Computed values

palladium (Pd) in Fm-3m by SCAN -> theoretical Eg 0.00 eV [observed: band gap 0 eV (a metal, no gap)]
CuAu-ordered In₀.₅Ga₀.₅Sb by HSE06+D3(BJ) (remark: doubtful: it includes the strain energy of another functional's geometry) -> formation energy referenced to the F-43m phases of InSb and GaSb 16.69 meV atom⁻¹
Li₂Al₂Si₃GeO₁₂ in P1 by DFT (PBE) -> average volume per atom 10.3 Å3/atom
Al5InAs5P in Cm by DFT (PBE) (remark: doubtful: it includes the strain energy of another functional's geometry) -> formation energy referenced to the Cm phases of Al₅InP₆ and Al₅InAs₆ 0.521 meV atom⁻¹
TaP in P-6m2, (11-20) surface, 10.0 Å film by MACE-MPA-0 (machine-learned potential) -> surface energy 2.01 J m-2
(100)-oriented ZrPtGe₂ surface in Pmn2₁, 8.2 Å thick film by DFT (PBEsol) -> DOS within ~0.2 eV of EF 0.522 states/eV per atom
(111)-oriented fcc copper surface, 16.5 Å thick film by LDA (VWN) (remark: doubtful: it includes the strain energy of another functional's geometry) -> surface energy 1.78 J m-2 [observed: Cu (fcc, Fm-3m): mean surface energy 1.75 J/m²]
(11-20)-oriented NiCu₃ surface in R-3m, 3.7 Å thick film by DFT-LDA -> surface energy 2.39 J m-2
HfZrS₂Te₂ in Pm, neutral S-site vacancy (next to 2 Hf and 1 Zr), 24-atom cell, μi = μi(pure element) by r2SCAN+D3(BJ) -> ΔEf 4.51 eV
ordered Si₀.₅Ge₂.₅N₄ in Pm by DFT (PBE) -> theoretical largest energy gap near the Fermi level 2.648 eV, theoretical electronic gap between occupied and empty levels 2.648 eV
(11-20)-oriented InAlO₃ surface in R3m, 6.5 Å thick film by DFT (PBEsol) -> surface energy 1.37 J m-2
titanium dioxide (TiO₂) in P6₂22, (11-20) surface plane, 12.4 Å thick film by DFT (PBEsol) -> surface energy 0.69 J m-2 [observed: TiO2 (rutile, P42/mnm): mean surface energy 2.2 J/m² (calorimetry)]
zinc silicate (Zn₂SiO₄) in I-42d, Sb dopant on a Si site, 1 out of 4 by DFT (PBEsol) (remark: doubtful) -> net magnetic moment of the simulation cell (spin only) 0.410 μB, largest single-site spin moment (m_max) 0.050 μB
orthorhombic antimony selenide, two-dimensional (2D) nanosheet, 1 layer thick by TPSS -> me* 0.13 m_0
ferrite (iron), (110) surface plane, 16.0 Å thick film by DFT (PBE) -> total magnetic moment per atom 2.29 μB/atom
1T-TiSe2 in P-3m1, sheet, 3 layers by PBE+rVV10L -> theoretical Eg 0.00 eV [observed: TiSe2 (single layer, (1x1) normal phase, P-3m1): band gap 0.1 eV (monolayer, film, 300 K, ARPES)]
BaSrIn₂O₅ in Cc, Y dopant on a Ba site, 1 out of 4 by DFT (PBE) (remark: doubtful) -> ΔE_sub -0.91 eV
K₂Pb₂Si₂O₇ in P-3, N dopant on an O site (2-fold site), 1 out of 14 by PBE+D3(BJ) (remark: doubtful) -> net magnetic moment of the simulation cell (spin only) 1 μB, largest single-site spin moment (m_max) 0.740 μB
Hf₂RuNi in P4/mmm by MACE-MPA-0 (machine-learned potential) -> C44 46.01 GPa
(010)-oriented PtNiGe₂ surface in P2₁/m, 7.3 Å thick film by DFT-LDA (remark: doubtful: it includes the strain energy of another functional's geometry) -> surface energy 1.76 J m-2
zinc selenide (ZnSe), (110)-oriented film, ~8 Å thick, outermost Se replaced by Te by revTPSS -> conduction band minimum below the vacuum level 3.16 eV
Sn2SSe3 in Pm, sheet, 2 layers by PBE+D3(BJ) -> avg. NN distance rNN 2.662 angstrom, height difference Δz between the highest and lowest atoms 9.201 angstrom, mean layer spacing 5.982 angstrom
WVS₂Te₂ in P3m1, I dopant on a Te site (next to 3 V), 1 out of 8 by PBE+D3(BJ) -> ΔE_sub -0.21 eV
romarchite (tin monoxide) by r2SCAN+D3(BJ) (remark: doubtful: it includes the strain energy of another functional's geometry) -> ΔHf -1.47 eV/atom [observed: formation enthalpy -1.481 eV/atom (romarchite)]
MnSe₂O₆ in P2₁/c, Sb dopant on a Se site, with 25% antimony by WC -> net magnetic moment of the simulation cell (spin only) 5 μB, largest single-site spin moment (m_max) 2.589 μB
CuInGeSe₄ in I-4, neutral In-site vacancy, 35 atoms/cell by DFT (r2SCAN) -> mean outward displacement of first-shell atoms from the defect site -0.178 angstrom, maximum host-atom displacement 0.187 angstrom
TaNbCP in P-6m2 by DFT (PBE) -> DOS within ~0.4 eV of EF 0.468 states/eV per atom, formation energy referenced to the P-6m2 phases of TaNbC₂ and TaNbP₂ 341.6 meV atom⁻¹
tetragonal BiOCl in P4/nmm, sheet, 3 layers by PBE+D3(BJ) -> avg. NN distance rNN 2.574 angstrom, height difference Δz between the highest and lowest atoms 20.13 angstrom, mean layer spacing 7.405 angstrom
W3MoSi8 in P2/m, neutral W-on-Si antisite (site 3 of 4), 24-atom cell, from the pure elements by DFT (r2SCAN) -> ΔEf 4.04 eV
ordered Ta₀.₅Nb₀.₅Co₃ in P4/mmm, neutral Co-site vacancy (next to 8 Co and 4 Nb), 32-atom cell, μi = μi(pure element) by PET-OMat-S (machine-learned potential) -> ΔEf 1.77 eV
rock-salt yttrium antimonide in Fm-3m by DFT (PBE) (remark: doubtful: it includes the strain energy of another functional's geometry) -> ΔHf -1.16 eV/atom [observed: formation enthalpy -53 kcal/mol, or -1.15 eV/atom (NaCl type)]
GaInO₃ in R3c by LAK (remark: doubtful: it includes the strain energy of another functional's geometry) -> ΔHf -2.06 eV/atom